Calculated properties

Experimentally, CdIn2Se4 (I-4) has a band gap of 1.3 eV (β, indirect, absorption edge). HSE06 gives beta-cadmium indium selenide (I-4) a calculated bandgap of 1.85 eV.
Measurements on Tl2SnAs2Se6 (P-3) find a band gap of 1.08 eV (powder, diffuse reflectance). HSE06 gives Tl2SnAs2Se6 (P-3) a calculated bandgap of 1.13 eV.
HSE06 gives CsYBr3 (P6_3/mmc) a calculated bandgap of 0.00 eV.
When Ba2YNbO6 (Fm-3m) is measured, the band gap is 3.8 eV (powder, diffuse reflectance). HSE06 gives barium yttrium niobate (Fm-3m) a calculated bandgap of 4.55 eV.
r²SCAN predicts that vanadium oxyphosphate (Pnma) has a calculated bandgap of 2.12 eV.
HSE06 predicts that NaAcS2 (P3m1) has a calculated bandgap of 3.59 eV.
HSE06 gives YCuZnP2 (P3m1) a calculated bandgap of 0.49 eV.
HSE06 predicts that Ba2PbZrO6 (R32) has a calculated bandgap of 2.73 eV.